DFT results

As measured, Ta2O5 (Pmmm) has a volume of 12.73 Å³/atom (diffraction).
Task: estimate the revPBE result for tantala in Pmmn.
Answer: average volume per atom 14.3 A^3/atom

Task: estimate the PET-OMAD-S (machine-learned potential) result for Zn2SSe in R3m.
Answer: average volume per atom 20.8 A^3/atom

Q: What does RPBE+D3 give for In4SbAs3 in P-43m?
A: The average volume per atom is 31.0 A^3/atom.

Q: What does PET-OMat-S (machine-learned potential) give for Fe2PtPd in Pmmm?
A: The average volume per atom is 13.1 A^3/atom.

Q: What does DFT-r2SCAN give for TaNbTe4Se4 in P2?
A: The average volume per atom is 26.6 A^3/atom.

Task: estimate the PET-OMat-S (machine-learned potential) result for CoIrNi2Si8 in C2/m.
Answer: average volume per atom 13.7 A^3/atom

Task: estimate the PET-MAD-S 1.6 (machine-learned potential) result for Zr2GeSi3N8 in Pm.
Answer: average volume per atom 12.7 A^3/atom

Q: What does PET-OMat-S (machine-learned potential) give for CoNiGe2 in Pmn21?
A: The average volume per atom is 13.4 A^3/atom.

Task: estimate the DFT-PBE result for Mg2CaSn2S5 in I4/mmm.
Answer: average volume per atom 22.2 A^3/atom

Task: estimate the DFT-PBEsol result for CdHg2Te3 in Imm2.
Answer: average volume per atom 34.5 A^3/atom

Task: estimate the DFT-r2SCAN result for Mg8SiGe3 in Pm-3m.
Answer: average volume per atom 21.4 A^3/atom

Q: What does r2SCAN+rVV10 give for TiGeO4 in Cmmm?
A: The average volume per atom is 9.8 A^3/atom.

Measurements on Ca2SnO4 (Pbam) find a volume of 13.02 Å³/atom (diffraction).
Task: estimate the rigid-ion Morse (force field) result for calcium orthostannate in Pbam.
Answer: average volume per atom 13.2 A^3/atom

Q: What does PET-OMAD-S (machine-learned potential) give for In3AsSb2 in P3m1?
A: The average volume per atom is 32.4 A^3/atom.

In experiments on NbSe2 (P-6m2), the volume is 21.56 Å³/atom (diffraction).
Task: estimate the rev-vdW-DF2 result for niobium diselenide in Cm.
Answer: average volume per atom 22.4 A^3/atom

Q: What does DFT-PBEsol give for In3PAs2 in I-4m2?
A: The average volume per atom is 27.3 A^3/atom.

When WRh3 (P63/mmc) is measured, the volume is 14.00 Å³/atom (diffraction).
Task: estimate the DFT-PBEsol result for WRh3 in P63/mmc.
Answer: average volume per atom 13.9 A^3/atom

Q: What does SevenNet-l3i5+D3(BJ) (machine-learned potential) give for YInAl2O6 in R3?
A: The average volume per atom is 11.0 A^3/atom.

Experimentally, SiO2 (P41212) has a volume of 14.11 Å³/atom (10 K, diffraction).
Q: What does DFT-PBEsol give for alpha-cristobalite silica in P41212?
A: The average volume per atom is 14.6 A^3/atom.

Q: What does SevenNet-0 (machine-learned potential) give for YScV2Si4S4 in I4mm?
A: The average volume per atom is 16.7 A^3/atom.

Q: What does MACE-MPA-0 (machine-learned potential) give for CdZnAl4O8 in F-43m?
A: The average volume per atom is 10.3 A^3/atom.

Q: What does DFT-PBE give for MgLiNiIn in I-4m2?
A: The average volume per atom is 16.0 A^3/atom.

Task: estimate the DFT (LDA) result for WAs in I41md.
Answer: average volume per atom 15.8 A^3/atom

Task: estimate the DFT-PBEsol result for Cd3Se2Te in P3m1.
Answer: average volume per atom 30.2 A^3/atom